Simulation summary

Compound  Symmetry  Method  Remark  Result  lab value
AlHg3CuO5  P21  r2SCAN+rVV10  -  max. atomic moment 0.59 μB; net magnetization 0.00 T; energy change from FM to the most stable non-FM ordering -25 meV per magnetic atom  -
Gd2CrTiO6  P21/c  r2SCAN+U  the magnetic order is undecided  max. atomic moment 6.84 μB; net magnetization 1.01 T; energy change from FM to the most stable non-FM ordering -19.2 meV per magnetic atom  -
CuMoCa2  Cmcm  r2SCAN  the magnetic order is undecided  max. atomic moment 0.02 μB; net magnetization 0.00 T; magnitude of the spin polarization at the Fermi level 2 %  -
W3O5  P-3m1  r2SCAN  -  max. atomic moment 0.25 μB; net magnetization 0.00 T  -
CuCa2TeO6  P21/c  r2SCAN  -  max. atomic moment 0.69 μB; net magnetization 0.00 T; energy change from FM to the most stable non-FM ordering -4 meV per magnetic atom  -
Au3Mn2Si  Cmcm  r2SCAN  -  max. atomic moment 4.20 μB; net magnetization 0.98 T; magnitude of the spin polarization at the Fermi level 10 %; energy change from FM to the most stable non-FM ordering 7 meV per magnetic atom  -
copper metasilicate  Pmma  r2SCAN  -  max. atomic moment 0.71 μB; net magnetization 0.00 T; energy change from FM to the most stable non-FM ordering -3 meV per magnetic atom  -
CrBi2SbS6  P21/m  r2SCAN  the magnetic order is undecided  max. atomic moment 2.79 μB; net magnetization 0.14 T; energy change from FM to the most stable non-FM ordering 0.0 meV per magnetic atom  -
O'3-sodium nickel oxide  -  r2SCAN+U  -  max. atomic moment 0.99 μB; net magnetization 0.00 T; energy change from FM to the most stable non-FM ordering -4 meV per magnetic atom  ordered moment = 1 μB (monoclinic Jahn-Teller distorted layered structure, powder, for Ni, neutron diffraction)
GeRuO3  P-3m1  r2SCAN  the magnetic order is undecided  max. atomic moment 0.52 μB; net magnetization 0.13 T; magnitude of the spin polarization at the Fermi level 26 %; energy change from FM to the most stable non-FM ordering 0.0 meV per magnetic atom  -
ReRuO4  P21  r2SCAN  -  max. atomic moment 0.25 μB; net magnetization 0.00 T; magnitude of the spin polarization at the Fermi level 0.00 %; energy change from FM to the most stable non-FM ordering -15 meV per magnetic atom  -
NiCa4O5  P-3m1  r2SCAN+U  the magnetic order is undecided  max. atomic moment 1.70 μB; net magnetization 0.18 T; energy change from FM to the most stable non-FM ordering 0.0 meV per magnetic atom  -
vanadium dioxide  Fd-3m  HSE06  -  max. atomic moment 0.76 μB; net magnetization 0.17 T; energy change from FM to the most stable non-FM ordering 12 meV per magnetic atom  -
Mo2Sr2O5  Cmcm  r2SCAN  -  max. atomic moment 0.88 μB  -
MnFeO3H  Pna21  r2SCAN+U+rVV10  -  max. atomic moment 4.18 μB; net magnetization 0.00 T; energy change from FM to the most stable non-FM ordering -148.3 meV per magnetic atom  -
RuCoVSi  P4/nmm  r2SCAN  -  max. atomic moment 1.36 μB; net magnetization 0.48 T; magnitude of the spin polarization at the Fermi level 96 %; energy change from FM to the most stable non-FM ordering 23 meV per magnetic atom  -
TiCuO2  P-1  r2SCAN+U  the magnetic order is undecided  max. atomic moment 0.59 μB; net magnetization 0.06 T; magnitude of the spin polarization at the Fermi level 15 %; energy change from FM to the most stable non-FM ordering 0.0 meV per magnetic atom  -
V2NdBaO6  P4/mmm  r2SCAN  4f moments left out; the magnetic order is undecided  max. atomic moment 1.09 μB; net magnetization 0.00 T; magnitude of the spin polarization at the Fermi level 0.00 %  -
VRhS4  Pnma  r2SCAN+rVV10  the magnetic order is undecided  max. atomic moment 1.60 μB; net magnetization 0.23 T; magnitude of the spin polarization at the Fermi level 7 %; energy change from FM to the most stable non-FM ordering 1 meV per magnetic atom  -
IrCo2O4  Imma  r2SCAN+U  the magnetic order is undecided  max. atomic moment 2.57 μB; net magnetization 0.00 T; magnitude of the spin polarization at the Fermi level 41 %; energy change from FM to the most stable non-FM ordering -12 meV per magnetic atom  -
NbGaCoS5  P-3m1  r2SCAN+rVV10  the magnetic order is undecided  max. atomic moment 0.37 μB; net magnetization 0.05 T; magnitude of the spin polarization at the Fermi level 73 %; energy change from FM to the most stable non-FM ordering 0.0 meV per magnetic atom  -
In2FeSiSe6  C2  r2SCAN+rVV10  -  max. atomic moment 3.31 μB; net magnetization 0.00 T; energy change from FM to the most stable non-FM ordering -10 meV per magnetic atom  -
Ni2Pd3  P4132  r2SCAN  -  max. atomic moment 1.00 μB; net magnetization 0.46 T; magnitude of the spin polarization at the Fermi level 82 %  -
CrAgIn8  R-3m  r2SCAN  the magnetic order is undecided  max. atomic moment 3.40 μB; net magnetization 0.00 T; magnitude of the spin polarization at the Fermi level 0.00 %  -